Q: What does RPBE give for Hg₂SSe (space group R-3m) (lattice fixed to that of Cd₂SSe)?
A: The theoretical band gap is 0.0 eV.

Task: estimate the PBE result for In3AlO6 (space group R3) (on the lattice of Ga3AlO6).
Answer: theoretical band gap 3.0 eV

Q: What does BLYP give for Fe3PdN (space group Pm-3m)?
A: The theoretical band gap is 0.0 eV.

Task: estimate the PBEsol result for Ba3SrMo4O16 (space group P1).
Answer: theoretical band gap 4.0 eV

Q: What does r2SCAN+rVV10 give for an atomically thin sheet of Sn₃V₂O₈?
A: The theoretical band gap is 2.4 eV.

Task: estimate the PBE result for VCSi (space group Fdd2) (pressurized to 1.5 GPa).
Answer: theoretical band gap 0.0 eV

Q: What does r2SCAN+D3(BJ) give for AuAlO₂ (space group I4mm) (pressurized to 8 GPa)?
A: The theoretical band gap is 0.0 eV.

Task: estimate the LDA (VWN) result for ScF₃ (space group R-3c) (lattice fixed to that of InF₃).
Answer: theoretical band gap 6.1 eV

As measured, unstrained AgAlTe2 (chalcopyrite, I-42d) has a band gap of 2.35 eV.
Q: What does PBEsol give for AgAlTe2 (space group P-3m1) (+3% biaxial strain in the (0001) plane, other dimensions held)?
A: The theoretical band gap is 0.0 eV.

In the lab, GaS (3-layer polytype, R-3m) shows a band gap of 2.55 eV (film, room-temperature photoluminescence).
Q: What does HSE06@PBE give for GaS (space group R-3m)?
A: The theoretical band gap is 2.3 eV.

Task: estimate the HSE06 result for TiHfS₂Se₂ (space group P3m1) (remark: doubtful: the step to a band edge, which was taken from another method's bands, may not hold here).
Answer: theoretical band gap 0.5 eV

Measurements on unstrained NiAl (CsCl structure, Pm-3m) find a band gap of 0 eV (metallic, no gap).
Q: What does PBEsol give for NiAl (space group R-3m) (under biaxial strain of +1.6% in the (0001) plane)?
A: The theoretical band gap is 0.0 eV.

In experiments on Si3N4 (amorphous), the band gap is 5.0 eV (approximate value).
Q: What does vdW-DF-cx give for beta-Si₃N₄ (space group P6₃/m) (P63 before optimization)?
A: The theoretical band gap is 4.1 eV.

Q: What does PBE0@PBE give for KLaHf₂O₆ (space group Amm2) (pressurized to 8 GPa)?
A: The theoretical band gap is 6.0 eV.

Task: estimate the LDA result for MnFePd₃Ni₃ (space group P-4m2) (+0.5% axial strain in the [110] direction).
Answer: theoretical band gap 0.0 eV

Q: What does r2SCAN+SOC give for a sheet of WMoTe4?
A: The theoretical band gap is 0.9 eV.